First-principles data

formula & space group & system & theory & bulk modulus [GPa] & observed \\
\hline
rhombohedral NbSi6C7 & R3m, No. 160 & - & MACE-MPA-0 (machine-learned potential) & 204 & - \\
orthorhombic NaLaRu2O6 & Amm2, No. 38 & - & MACE-MPA-0 (machine-learned potential) & 137 & - \\
orthorhombic PbV3O8 & Cmmm, No. 65 & - & MACE-MPA-0 (machine-learned potential) & 190 & - \\
tetragonal Sn2CGe & P-4m2, No. 115 & - & LDA & 85 & - \\
rhombohedral InAlO3 & R32, No. 155 & - & MACE-MPA-0 (machine-learned potential) & 186 & - \\
In3Ga5P8 & P3m1 & - & GFN1-xTB (tight binding) & 71 & - \\
tetragonal MnPtAl4 & I4/mmm, No. 139 & - & SevenNet-0 (machine-learned potential) & 104 & - \\
orthorhombic CdGeCS & Pmm2, No. 25 & - & PET-MAD-S 1.6 (machine-learned potential) & 92 & - \\
cubic TiGe & F-43m, No. 216 & in the unit cell of PbGe & GGA-PBE & 14 & - \\
GaP & F-43m & on the lattice of GaAs & r²SCAN & 49 & unstrained GaP (F-43m): bulk modulus 88 GPa (293 K) \\
rock-salt lead monoselenide & - & - & GGA-PBE & 47 & bulk modulus 47.7 GPa (cubic, from elastic constants) \\
trigonal CuAlTe2 (copper aluminium ditelluride) & P3m1, No. 156 & - & GGA-PBEsol & 55 & - \\
tetragonal Na (elemental sodium) & I4/mmm, No. 139 & - & LDA & 9 & Na (phase not stated): bulk modulus 6.8 GPa (measurement temperature between 1 and 300 K) \\
zinc-blende gallium mononitride & - & - & GGA-PBE & 171 & GaN (P63mc): bulk modulus 202.4 GPa (experimental value quoted from Tsuchiya et al.) \\
tetragonal ordered Cd0.5Zn0.5S & P-4m2, No. 115 & in the unit cell of CdZnSe2 & PET-MAD-S 1.6 (machine-learned potential) & 33 & - \\
Pt (platinum) & - & - & GGA-PBE & 250 & bulk modulus 280 GPa (polycrystal, annealed, commercial purity) \\
fluorite zirconium(IV) oxide & - & - & SevenNet-l3i5 (machine-learned potential) & 232 & ZrO2 (cubic, Fm-3m): bulk modulus 239 GPa (film, nanostructure, nanocrystalline, 5-10 nm grains, stabilizer-free, derived from indentation, nanoindentation) \\
In2GaAlS6 & P-6m2 & - & MACE-MPA-0 (machine-learned potential) & 82 & - \\
tetragonal Rb2Mg5Sn3 & I4/mmm, No. 139 & - & PET-OMAD-S (machine-learned potential) & 21 & - \\
tetragonal ordered Sc0.25In0.5Al0.25N & P-42m, No. 111 & - & r²SCAN & 157 & - \\
CdHg3Te4 & P-43m & - & SevenNet-l3i5 (machine-learned potential) & 34 & - \\
Mo (molybdenum) & - & - & PW91 & 257 & bulk modulus 272.5 GPa (300 K) \\
hexagonal TaNbTiN3 & P-62c, No. 190 & - & PET-OMat-S (machine-learned potential) & 272 & - \\
TiN (titanium(III) nitride) & - & - & GGA-PBE & 279 & bulk modulus 282 GPa (powder, radial X-ray diffraction in a diamond-anvil cell at 54.7 degrees) \\